First-principles data

Compound & Symmetry & Case & Theory & Remark & Computed smallest direct gap [eV] & experimental value \\
\hline
SnGeO$_4$ & P2$_1$/c, monoclinic & +1% biaxial strain parallel to (001) & revPBE+D3 & - & 0.508 & - \\
ScInAlN$_3$ & P3m1, trigonal & -0.5% biaxial strain parallel to (0001) & r²SCANh & - & 3.425 & - \\
perovskite magnesium metagermanate & - & +3% strain applied along the [001] axis & PBE+D3 & - & 2.324 & unstrained MgGeO3 (Pbca): optical gap = 5.68 eV (polycrystal, 295 K, diffuse reflectance) \\
W$_3$MoO$_{12}$ & P4mm, tetragonal & +1.5% biaxial strain parallel to (001) & HSE06@PBE & - & 1.784 & - \\
V$_2$MnCoAs$_2$ & R3m, rhombohedral & -1.5% biaxial strain parallel to (11$\bar{2}$0) & PBE+U & - & 0.715 & - \\
InGaSe$_2$ & I222, orthorhombic & +1% biaxial strain parallel to (001) & PBE & doubtful: the gap is so narrow that the bands may be crossed or inverted & 0.138 & - \\
BaSrHfTiO$_6$ & Pmmm, orthorhombic & +1% biaxial strain parallel to (100) & PBE+rVV10L & - & 2.468 & - \\
Au3PS3 & R3c & on the lattice of Ag3PS3 & AM05 & - & 1.732 & - \\
KAuBr$_2$ & P$\bar{3}$m1, trigonal & lattice fixed to that of KTlBr$_2$ & HSE03 & - & 1.809 & - \\
Sc$_2$GaAlN$_4$ & Imm2, orthorhombic & - & PBE & - & 0.727 & - \\
AsTaF$_8$ & Cmmm, orthorhombic & - & PBE0@PBE & - & 5.245 & - \\
Ge$_3$SiO$_8$ & Cmmm, orthorhombic & +3% biaxial strain parallel to (001) & GW (G₀W₀@PBE) & - & 4.131 & - \\
HfZr$_3$O$_8$ & Amm2, orthorhombic & - & PBEsol & - & 4.136 & - \\
K$_4$SbTaO$_6$ & P3, trigonal & - & HSEsol & - & 4.189 & - \\
K$_2$TaNbO$_6$ & Pm, monoclinic & -0.75% biaxial strain parallel to (001) & HSE06@PBE & - & 4.337 & - \\
orthorhombic calcium bromide & - & -1.2% biaxial strain parallel to (100) & B3LYP & - & 6.245 & - \\